Calculations on ZrMn6Sn6 (P6/mmm) with DFT (LDA) yield a largest local spin magnetic moment μ_spin of 2.492 μB. Measurements on it find an ordered moment of 2.11 μB (powder, for Mn, 2 K, neutron diffraction).